DFT results

AuAsTe in C2/c was studied in r2SCAN+rVV10, where its calculated band gap Eg equals 0.37 eV.
CdGa20P20S in P3 was studied in r2SCANh, where its calculated band gap Eg equals 2.28 eV.
Within HSE06, Ba6Nb4O18Sn in R-3m is found to have a calculated band gap Eg of 4.77 eV.
AgAuK2S2 in C2/m was studied in r2SCANh, where its calculated band gap Eg equals 2.87 eV.
ordered Ga0.5Al0.5Te in R3m was studied in HSE06+D3, where its calculated band gap Eg equals 0.95 eV.
Within r2SCAN, Mg2Ni9Ga8 in P6/mmm is found to have a calculated band gap Eg of 0.00 eV.
Within HSE06, P2S3 in P21/c is found to have a calculated band gap Eg of 2.80 eV.
Within HSE06, FeGeS in Pmn21 is found to have a calculated band gap Eg of 1.28 eV.
Within GW (G0W0@r2SCAN), CdSiP2 (cadmium silicon phosphide) in Pna2_1 (start: r²SCAN) is found to have a calculated band gap Eg of 2.49 eV. As measured, CdSiP2 (I-42d) has a band gap of 2.2 eV.
Within r2SCAN+rVV10, RuAsSe in P21 is found to have a calculated band gap Eg of 1.06 eV.
Within HSE06, BaF4Pr2Te2 in I4/mmm (remark: 4f levels left out) is found to have a calculated band gap Eg of 1.42 eV.
stannite-type Cu2SiTe4Zn was studied in DD-r2SCANH with spin-orbit coupling, where its calculated band gap Eg equals 0.78 eV. Measurements on it find a band gap of 1.47 eV (stannite, 300 K, direct).
Within r2SCAN, Al2BeO6Si in P2_1/c is found to have a calculated band gap Eg of 5.88 eV.
Within HSE06, chalcopyrite BCuTe2 is found to have a calculated band gap Eg of 1.78 eV.
Within r2SCAN, KBeInSiS4 in C2 is found to have a calculated band gap Eg of 2.43 eV.
Within HSE06, CsSbTe4 in C2/c is found to have a calculated band gap Eg of 0.95 eV.
Within HSE06, ordered MgBe4Se4.25S0.75 in P-4m2 is found to have a calculated band gap Eg of 3.11 eV.
Within HSE06, MgSb2Te4 in R-3m is found to have a calculated band gap Eg of 0.57 eV.
Within HSE06, AgBiSe3Sn in P3m1 (remark: without spin-orbit coupling) is found to have a calculated band gap Eg of 0.45 eV.
Ag3Sb4Tm3 in I-43d was studied in HSE06 (remark: 4f levels left out), where its calculated band gap Eg equals 0.96 eV.
In2Se5Ti in P-1 was studied in an optimally tuned hybrid with spin-orbit coupling, where its calculated band gap Eg equals 0.96 eV.
Within r2SCAN, FeCo4Al in C2/m is found to have a calculated band gap Eg of 0.00 eV.
Within r2SCAN, Au2Th in P6/mmm is found to have a calculated band gap Eg of 0.00 eV.
Within HSE06, brownmillerite GaO5ScSr2 is found to have a calculated band gap Eg of 4.50 eV.